DFT (PBE) gives monoclinic Ga$_{2}$AlB$_{3}$P$_{6}$ (Cm) (remark: doubtful) a mean electronic relative permittivity of 10.24 and a long-wavelength refractive index (mean over directions) of 3.201.
DFT (PBEsol) gives rhombohedral ordered HgSe$_{0.5}$Te$_{0.5}$ (11$\bar{2}$0) (R3m) (4.5 Å film) an ionization energy of 5.17 eV.
DFT (PBE) predicts that monoclinic Sn$_{2}$Cu$_{2}$AgAu$_{2}$Pd (Pm) has a density of states within about 0.4 eV of the Fermi level of 0.333 states/eV per atom and an energy of mixing from Pd3AgCu2Sn2 and Au3AgCu2Sn2 in the Pm structure of -6.797 meV/atom.
DFT (PBEsol) predicts that Cl substituting for Se in Se (P3121) (under -2.25% of biaxial strain in the (0001) plane, 1 in 27) has a substitution energy of 0.40 eV.
DFT (PBEsol) predicts that trigonal CrTiSb$_{2}$ (10$\bar{1}$0) (P$\bar{3}$m1) (10.5 Å film) has a work function of 4.78 eV.
DFT (PBE) predicts that a neutral Al-on-Pt antisite in FeSi-type AlPt (32-atom cell, Pt-rich) has a formation energy of 3.97 eV.
HSE06@PBE predicts that GaAl5P3As3 (P3m1) has a calculated widest gap near the Fermi level of 2.027 eV and a calculated gap between filled and empty levels of 2.027 eV.
DFT (PBEsol) predicts that Al$_{2}$ZnO$_{4}$ spinel (Fd$\bar{3}$m) has a lattice constant a of 8.098 Å. In experiments on it, a = 8.099 Å (spinel).
DFT-LDA gives a neutral Zr vacancy defect (site 2 of 4) in monoclinic Zr$_{6}$CN$_{5}$ (P2/m) (24-atom cell, from the pure elements) (remark: doubtful: it includes the strain energy of another functional's geometry) a formation energy of 4.81 eV.
HSE06@PBE gives Si (001) (9.5 Å film, hydrogen-capped) an ionization energy of 5.47 eV.
DFT (PBEsol) gives cubic ZnIrHfCa (110) (F$\bar{4}$3m) (7.0 Å film) a density of states within about 0.2 eV of the Fermi level of 0.645 states/eV per atom.
HSE06@PBE predicts that hexagonal ordered Ge$_{0.75}$Si$_{0.25}$ (10$\bar{1}$0) (P6$_{3}$mc) (6.8 Å film, hydrogen-capped) has an electron affinity of 3.18 eV.
DFT (PBE) predicts that cadmium-site gallium (4-fold site) in Cd2AsBr (P3m1, no. 156) (1 out of 18) (remark: doubtful: it includes the strain energy of another functional's geometry) has a substitution energy of 0.14 eV.
DFT (PBEsol) predicts that antiferrodistortive TiSrO$_{3}$ (100) (11.0 Å film) has an ionization energy of 6.32 eV. Experiment gives TiSrO3 (cubic perovskite, Pm-3m) an ionisation energy of 7.5 eV ((001) face, photoelectron spectroscopy).
DFT (PBEsol) predicts that rhombohedral ordered Sc$_{0.5}$Al$_{0.5}$N (R$\bar{3}$m) has a calculated widest gap near the Fermi level of 0.679 eV and a calculated gap between filled and empty levels of 0.679 eV.
PBE+D3 gives N replacing O (site 1 of 3) in orthorhombic ordered Mg$_{0.8}$Zn$_{0.2}$O (Immm) (1 in 25) a net spin moment of the cell of 1 μB and a largest spin moment on one atom of 0.588 μB.
PET-OMAD-S (machine-learned potential) gives orthorhombic In$_{3}$PAsSb (Imm2) a volume of 29.2 Å³/atom.
PET-OMAD-S (machine-learned potential) predicts that Na3PSe4 (P-421c) has a bulk modulus of 23 GPa.
DFT (PBEsol) gives tetragonal Zr$_{2}$N (001) (P4$_{2}$/mnm) (8.2 Å film) a work function of 3.12 eV.
PBE+D3(BJ) gives rhombohedral Pt$_{3}$Te$_{5}$Se (R3) a volume of 23.4 Å³/atom.
MACE-MPA-0 (machine-learned potential) gives rhombohedral GaInAsSb (11$\bar{2}$0) (R3m) (4.4 Å film) a surface energy of 0.38 J/m2.
DFT (PBEsol) predicts that trigonal ordered Hg$_{0.5}$Zn$_{0.5}$Te (11$\bar{2}$0) (P3m1) (8.9 Å film) has a calculated band gap of 1.30 eV.
vdW-DF-C09 predicts that Pb substituting for In in Li2PdIn (F-43m) (1 in 8) (remark: doubtful: it includes the strain energy of another functional's geometry) has a substitution energy of 0.20 eV.
DFT (PBEsol) predicts that a neutral B vacancy defect (next to 6 B) in rhombohedral B$_{6}$P (R$\bar{3}$m) (28-atom cell, P-rich) has a formation energy of 4.61 eV.